Calculated properties

* Na2O3Te [Pma2], uniaxially strained by +0.75% along [100]: HSE06@PBE calculated bandgap 3.63 eV
* CHfNV [P4/mmm], same cell size and shape as TiHfCN: RPBE calculated bandgap 0.00 eV
* AlAs6Ga3In2 [P3m1]: DFT-r2SCAN calculated bandgap 0.33 eV
* PbSe6SnTi2 [P4/mmm]: DFT-PBEsol calculated bandgap 0.00 eV
* ordered In0.5Ga0.5P [P3m1], [11-20]–[1-100] shear strain: +4.5%: DFT-PBEsol calculated bandgap 0.46 eV [experiment: unstrained In0.5Ga0.5P (alloy, F-43m): band gap 1.9 eV (295 K)]
* tetragonal O3W [P4/ncc], at 8 gigapascals: HSE06@PBE calculated bandgap 2.93 eV [experiment: O3W (phase not stated) at ambient pressure: band gap 2.8 eV (orthorhombic)]
* ordered W0.5Mo0.5Se0.25Te1.75 [P3m1]: HSE06@PBE calculated bandgap 0.93 eV
* B5N6Sb [R32], same cell size and shape as AlB5N6: PBE+D3(BJ) calculated bandgap 0.00 eV